First-principles data

α-Ta(001), 5.0 Å film; PBEsol; calculated band gap: 0.00 eV [experiment: bulk Ta (Im-3m): band gap 0 eV (a metal, no gap)]
Ge₃C [P3m1, no. 156]; PBEsol; volume: 17.1 Å³ per atom
SiO₂, thin (0001)-oriented layer, about 9 Å thick, with S for the outermost O; PBE0@PBE; calculated band gap: 4.90 eV
VNbO₄(100) [I-4m2, no. 119], 7.7 Å film; RPBE (remark: doubtful: it includes the strain energy of another functional's geometry); surface energy: 0.44 J/m²
MgZnTe2 [P3m1], As substituting for Te (site 5 of 6), 5.56% As; HSE06; calculated widest gap near the Fermi level: 2.189 eV; calculated gap between filled and empty levels: 0.000 eV
Ni₂AsBi [P-6m2, no. 187]; PBEsol; calculated band gap: 0.00 eV
ordered Mg₀.₇₅Cd₀.₂₅(111) [Pm-3m, no. 221], 12.5 Å film; PBE (remark: doubtful: it includes the strain energy of another functional's geometry); surface energy: 0.47 J/m²
NiZnGaBi [P3m1, no. 156]; SevenNet-l3i5 (machine-learned potential); elastic constant C44: 13.55 GPa; Poisson's ratio (Hill average): 0.395; longitudinal speed of sound in a polycrystal: 2.978 km/s; transverse speed of sound in a polycrystal: 1.239 km/s; elastic Debye temperature: 154.7 K
NbVCO(11-20) [R3m, no. 160], 7.6 Å film; r2SCAN; surface energy: 2.53 J/m²
SiGe [R3m], Ga substituting for Si (next to 4 Si), 1 in 16; MS2 (remark: doubtful: it includes the strain energy of another functional's geometry); substitution energy: 0.91 eV
CaMgH4 [P21/m], (100) surface, 11.5 Å film; PBE+D4 (remark: doubtful: it includes the strain energy of another functional's geometry); surface energy: 0.77 J/m²
ZrSiN₂F₂, thin (010)-oriented layer, about 7 Å thick (on the ordered crystal's own axes), with H for the outermost F; LDA; electron affinity: 3.25 eV
W₂MoCrN₄ [P-3m1, no. 164], neutral vacant tungsten site, 32-atom cell, from the pure elements; LDA (remark: doubtful: it includes the strain energy of another functional's geometry); formation energy: 1.89 eV
zinc-blende GaP [F-43m], (110) surface, 3.9 Å film; PBEsol; electron affinity: 3.83 eV [experiment: electron affinity 3.74 eV ((110) face, photoemission ionisation energy less the band gap)]
rocksalt ZrN(110), 11.3 Å film; LDA; density of states within about 0.2 eV of the Fermi level: 0.405 states/eV per atom
pyrochlore In₂Ge₂O₇, neutral vacant oxygen site (4-fold site), 44-atom cell; PBEsol; calculated widest gap near the Fermi level: 1.376 eV; calculated gap between filled and empty levels: 1.376 eV [experiment: undoped In2Ge2O7 (C2/m): band gap 4.43 eV]